yttrium diselenide (YSe2) (#71) / HSE06 / calculated band gap 0.90 eV
ZrSn(BO3)2 (#148) / DD-r²SCANH with spin-orbit coupling / calculated band gap 5.42 eV
magnesium metastannate (MgSnO3) (#161) / r2SCAN / calculated band gap 3.19 eV [experiment: MgSnO3 (phase not stated): optical gap = 3.38 eV (film, direct allowed, spray-deposited from 1:1 Mg:Sn solution, annealed at 500 C, Tauc plot)]
barium cadmium tantalate (Ba3CdTa2O9) (#164) / DD-r²SCANH with spin-orbit coupling / calculated band gap 5.86 eV
ScInTe2 (#166) / HSE06 / calculated band gap 0.00 eV
spinel nickel germanate / HSE06 / calculated band gap 3.88 eV
Ca3MoO6 (P21/c) / DD-r²SCANH with spin-orbit coupling / calculated band gap 4.61 eV
langasite-type Sr3Fe3TaSi2O14 / HSE06 / calculated band gap 4.17 eV
brownmillerite-type Sr2MnGaO5 / r2SCAN / calculated band gap 1.19 eV
fergusonite lanthanum niobate (#15) / HSE06 / calculated band gap 5.37 eV [experiment: band gap = 4.35 eV (monoclinic fergusonite, powder, UV-vis diffuse reflectance)]
KZn2(BO3)Br2 (#155) / evGW0 / calculated band gap 7.21 eV [experiment: optical gap = 5.93 eV (UV absorption)]
Na2MnGeO4 (Pc) / HSE06 / calculated band gap 3.30 eV
Pb4SiS6 (#9) / an optimally tuned hybrid with spin-orbit coupling / calculated band gap 2.04 eV
NaTbO2 (I41/amd) / HSE06 (remark: 4f levels left out) / calculated band gap 5.63 eV
Ba3(BO3)As (#194) / HSE06 / calculated band gap 2.29 eV
GeSi2S6 (C2/c) / HSE06 / calculated band gap 2.77 eV
GaAlO3 (#33) / HSE06 / calculated band gap 5.52 eV [experiment: GaAlO3 (alloy, R-3c): band gap = 6.45 eV (film, XPS energy-loss onset)]
Na2ReBr6 (R-3) / HSE06 / calculated band gap 2.77 eV
AgMg2InTe4 (#121) / DD-r²SCANH with spin-orbit coupling / calculated band gap 2.20 eV
Bi2GeTe4 (#166) / HSE06 / calculated band gap 1.00 eV [experiment: band gap = 0.2 eV (0 K)]
GaGeO3 (#162) / DD-RSH-CAM with spin-orbit coupling / calculated band gap 5.46 eV
CuPdSbS3 (#19) / DD-r²SCANH with spin-orbit coupling / calculated band gap 0.91 eV
YAlTe3 (#40) / DD-RSH-CAM with spin-orbit coupling / calculated band gap 1.86 eV
NaIn(CO3)2 (#148) / an optimally tuned hybrid with spin-orbit coupling / calculated band gap 7.28 eV